compound, space group, system, expt., theory, remark, result
rhombohedral GaZnScO4, R3m, on the lattice of ScZnAlO4, -, PBEsol, -, mean NN distance 1.933 angstrom; mean bond length between the Ga site and its 5 nearest neighbours 1.891 angstrom
orthorhombic VCrRb2F10, Pmc21, -, -, r2SCAN, -, largest on-site spin moment 2.050 μB
monoclinic Al8GaInSb10, Cm, -, -, PET-MAD-S 1.6 (machine-learned potential), -, E_form -0.25 eV atom⁻¹
orthorhombic Ga4NPAs2, Aem2, -, -, PET-OMAD-S+D3(BJ) (machine-learned potential), -, E_form -0.30 eV atom⁻¹
hexagonal RuGe, P63/mmc, started as wurtzite, -, LDA, -, total energy with respect to the P213 structure 588.3 meV atom⁻¹
In2GaP2As, P3m1, -, -, LDA, doubtful: it includes the strain energy of another functional's geometry, E_form -0.25 eV atom⁻¹
monoclinic ordered CdS0.5Se0.5, Pm, -1.5% uniaxial strain along [100], -, PBEsol, -, conduction-band effective mass 0.08 m_0
cubic CoFe15, Pm-3m, -, -, PBEsol, -, cell volume per atom 11.0 Å³/atom
monoclinic ordered W0.5Mo0.5, P2/m, +3% biaxial strain in the (001) plane, -, EAM (force field), -, cell volume per atom 16.4 Å³/atom
calcite-type indium borate, -, -4.5% biaxial strain in the (10-10) plane, unstrained InBO3 (R-3c): band gap = 5.4 eV (powder), HSE06@PBE, -, computed band gap 4.89 eV
hexagonal NiPd, P-6m2, spins alternating (10-11) planes, -, PBE, -, largest on-site spin moment 0.723 μB; total energy minus that of the run with ferromagnetic starting moments 56.33 meV per Ni atom
tetragonal Zn3SSe2, I-4m2, -, -, PET-OMat-S (machine-learned potential), -, E_form -0.74 eV atom⁻¹
orthorhombic GaIn2As3, Imm2, -, -, PET-OMAD-S (machine-learned potential), without LO-TO splitting, highest-frequency Γ mode without LO–TO splitting 243 cm-1
HfTiGe2, Pmma, +0.75% biaxial strain in the (001) plane, -, LAK, -, N(E) within ~0.2 eV of EF 0.448 states/eV per atom
tetragonal Bi2SnTe4, I-4m2, -, "Bi2SnTe4 (R-3m): formation enthalpy = -170.5 kJ/mol (298 K, EMF)", PET-OMAD-S (machine-learned potential), -, E_form -0.13 eV atom⁻¹
chalcopyrite silver indium sulfide, -, -, volume = 24.16 Å³/atom (diffraction), CHGNet 0.3.0 (machine-learned potential), -, cell volume per atom 25.2 Å³/atom
cubic indium nitride (InN), F-43m, -, InN (P63mc): volume = 15.39 Å³/atom (diffraction), LDA, -, cell volume per atom 15.0 Å³/atom
Li2Sn2O5, Ccc2, -, -, PBE, doubtful, mh* (harmonic average over directions) 3.374 m_0
wurtzite silicon carbide, -, -, "SiC (cubic, F-43m): smallest direct gap = 6.0 eV (300 K)", HSE06@PBE, -, computed Eg^dir 5.080 eV
trigonal MoTiC, P31m, on the lattice of HfMoC, -, PBE, -, N(E) within ~0.2 eV of EF 0.702 states/eV per atom
orthorhombic SnSi5, Imm2, -, -, PBEsol, -, a 3.965 angstrom; unit-cell parameter b 11.89 angstrom; lattice parameter c 5.626 angstrom; ρ_calc 3.245 g/cm3; mean NN distance 2.385 angstrom; smallest first-neighbour distance of tin 2.548 angstrom
body-centered cubic titanium, -, -, -, LAK, -, N(E) within ~0.2 eV of EF 2.358 states/eV per atom; mean magnitude of the group velocity on the Fermi surface 2.829 10⁵ m/s
orthorhombic GaMnMg2O5, Ima2, -, -, PBE+U, -, a 13.55 angstrom; unit-cell parameter b 5.297 angstrom; lattice parameter c 5.397 angstrom
rhombohedral ordered GaAs0.8Sb0.2, R3m, -2% biaxial strain in the (10-10) plane, -, GFN1-xTB (tight binding), -, cell volume per atom 24.5 Å³/atom